Simulation summary

[PBEsol+U] ordered Sr0.5Ca0.5TiO3 (I-42m, tetragonal) (remark: doubtful): electron effective mass = 0.88 m_e
[PBEsol+D3(BJ)] BiSb3Te6, nanosheet, +1% biaxial strain in its plane (remark: doubtful): hole mass (harmonic mean over directions) = 0.428 m_e
[DFT (PBE)] CuMo (P4/mmm): volume = 13.9 Å³/atom
[DFT (PBE)] YHf2Nb (Pmm2, orthorhombic): formation energy = 0.21 eV/atom
[PET-OMat-S (machine-learned potential)] ordered NiGe0.25Si0.75 (Pm, monoclinic): shear modulus (Hill average) = 58.06 GPa, Young's modulus (Hill average) = 154.9 GPa
[MACE-MPA-0+D3(BJ) (machine-learned potential)] KYSi2O6 (I-42m, tetragonal) (remark: without LO-TO splitting): highest zone-center phonon = 877 cm-1
[PET-OMAD-S (machine-learned potential)] PtCuAl2 (P-3m1, trigonal): volume = 15.9 Å³/atom
[MACE-MPA-0 (machine-learned potential)] Al3B4N6P (Imm2, orthorhombic), +3% biaxial strain in the (100) plane: energy relative to the unstrained cell = 23.45 meV/atom, mean in-plane stress, positive in tension = 14.02 GPa
[DFT (PBEsol)] Cd6S2Se3Te (P3m1): formation energy = -0.53 eV/atom
[GFN1-xTB (tight binding)] ordered Ge0.25Si0.75 (P3m1, trigonal), -3% biaxial strain in the (0001) plane (remark: without LO-TO splitting): highest zone-center phonon = 485 cm-1 [measured: Ge0.25Si0.75 (diamond-type random alloy, Fd-3m): highest zone-centre phonon = 502 cm⁻¹ (film, 300 K, Raman scattering)]
[DFT (PBEsol)] ordered PbZr0.5Ti0.5O3 (P4/mmm, tetragonal), at 3 GPa: hole mass (harmonic mean over directions) = 0.421 m_e
[DFT (PBEsol)] YSc4AlN6 (P4mm): formation energy = -1.81 eV/atom
[rigid-ion Morse (force field)] titanium(IV) oxide (P3121, trigonal): volume = 19.2 Å³/atom [measured: TiO2 (P42/mnm): volume = 10.39 Å³/atom (300 K, diffraction)]
[MACE-MPA-0 (machine-learned potential)] TaMo5N6 (C2/m, monoclinic), +3% biaxial strain in the (001) plane, other dimensions held: energy relative to the unstrained cell = 44.28 meV/atom, mean in-plane stress, positive in tension = 20.81 GPa
[DFT (PBE)] Fe3NiB4 (Pm, monoclinic), +0.8% biaxial strain in the (010) plane: longest distance from Fe to its first shell of neighbours = 2.190 Å, strain normal to the (010) plane = -0.737 %
[DFT (PBE)] Ni2VSb (Fm-3m): formation energy = -0.04 eV/atom